DFT results

* cubic manganese hexafluorotitanate (MnTiF<sub>6</sub>) (Fm-3m, #225), +2% uniaxial strain along [111]: MS-B86bl net moment 0.6 μB per atom
* ε-indium monoselenide, -1.2% biaxial strain in the (0001) plane: HSE06+D3(BJ) calculated smallest direct gap 1.413 eV [measured: unstrained InSe (P-6m2): band gap = 1.31 eV (4 K, near-band-edge photoluminescence peak)]
* rhombohedral CdRhF<sub>6</sub> (R-3, #148): r2SCAN density 4.994 g/cm³, mean distance to the nearest neighbour 1.956 Å, lattice constant a 5.125 Å, lattice constant c 14.44 Å, mean distance from the Cd site to its 6 nearest neighbours 2.231 Å
* monoclinic CdMg<sub>2</sub>S<sub>2</sub>O (Cm, #8): r2SCAN density 3.446 g/cm³, mean distance to the nearest neighbour 2.229 Å, lattice constant a 19.86 Å, lattice constant b 3.766 Å, lattice constant c 6.577 Å, β of the conventional cell 109.1 °
* tetragonal BeZn<sub>3</sub>Te<sub>4</sub> (I-42m, #121): PBEsol+D3 calculated band gap 1.7 eV
* orthorhombic VCrB (Ima2, #46): RPA@r2SCAN (remark: doubtful: the cell and its end members may not have kept one structure) energy of mixing from Cr2B and V2B in the I4/mcm structure -15.20 meV/atom
* monoclinic ordered Mg<sub>0.25</sub>Zn<sub>0.5</sub>Cd<sub>0.25</sub>S<sub>0.5</sub>Se<sub>0.5</sub> (Pm, #6): HSE06 hole mass (harmonic mean over directions) 0.400 m_e, shear modulus (Hill average) 23.52 GPa, Young's modulus (Hill average) 62.45 GPa, highest zone-centre vibration of the computed cell 342.6 cm⁻¹, energy of mixing from MgCd3S2Se2 and MgZn3S2Se2 in the Pm structure -0.880 meV/atom, Poisson's ratio (Hill average) 0.328
* rhombohedral Li<sub>2</sub>TlBiBr<sub>6</sub> (R-3, #148): PET-OMat-S (machine-learned potential) volume 35 Å³ per atom
* Sr2GeSe4 (Ama2), -2.25% biaxial strain in the (001) plane, other dimensions held: r2SCAN energy relative to the unstrained cell 6.465 meV/atom, mean in-plane stress, positive in tension -1.653 GPa
* hexagonal HfPtGe (P-62m, #189): r2SCAN+SOC density of states within about 0.2 eV of the Fermi level 0.331 states/eV per atom
* monoclinic CSi<sub>3</sub> (C2/m, #12): LDA density of states within about 0.2 eV of the Fermi level 0.127 states/eV per atom
* rhombohedral PdAu<sub>2</sub>Zn<sub>2</sub> (R-3m, #166), at 1.5 GPa: PBEsol (remark: without LO-TO splitting) top optical phonon 189 cm⁻¹
* hexagonal PtPd<sub>3</sub> (P-6m2, #187): HISS (remark: doubtful: it includes the strain energy of another functional's geometry) energy relative to the Pm-3m structure 21.54 meV/atom
* tetragonal Na<sub>2</sub>RbPS<sub>4</sub> (I-42m, #121): PBEsol (remark: without LO-TO splitting) top optical phonon 531 cm⁻¹
* Al2B3N5 (Imm2), +2% biaxial strain in the (001) plane: PET-OMAD-S+D3(BJ) (machine-learned potential) energy relative to the unstrained cell 9.135 meV/atom, mean in-plane stress, positive in tension 9.627 GPa
* ZnWF6 (P312): r2SCAN density 6.073 g/cm³, mean distance to the nearest neighbour 1.976 Å, lattice constant a 4.890 Å, lattice constant c 4.795 Å, mean distance from the W site to its 6 nearest neighbours 1.968 Å